| Compound | Space group | Method | Remark | Enthalpy of formation [eV atom⁻¹] | experiment |
|---|---|---|---|---|---|
| tetragonal Ir-Mn-Ga compound Ir2MnGa | P4/mmm, No. 123 | PBEsol | - | -0.25 | - |
| rhombohedral Ga5Al2As4Sb3 | R3m, No. 160 | r2SCAN+D4+SOC | - | -0.33 | - |
| HfZr2GeC4 | P3m1 | LDA | doubtful: it includes the strain energy of another functional's geometry | 0.02 | - |
| rhombohedral Sr-Pt-Rh compound Sr2PtRh3 | R-3m, No. 166 | r2SCAN+SOC | - | -0.47 | - |
| monoclinic Ag4SiGeSeS5 | Cm, No. 8 | r2SCAN | - | -0.36 | - |
| rhombohedral W-Al compound WAl5 | R-3c, No. 167 | MS1 | - | -0.16 | - |
| tetragonal Mg-Pt compound Mg2Pt | I4/mcm, No. 140 | TPSS | - | -0.64 | formation enthalpy -196 kJ/mol (at 298 K, by solution calorimetry) |
| tetragonal Hf-W-In compound Hf2WIn | P4/mmm, No. 123 | PET-OMat-S (machine-learned potential) | - | -0.13 | - |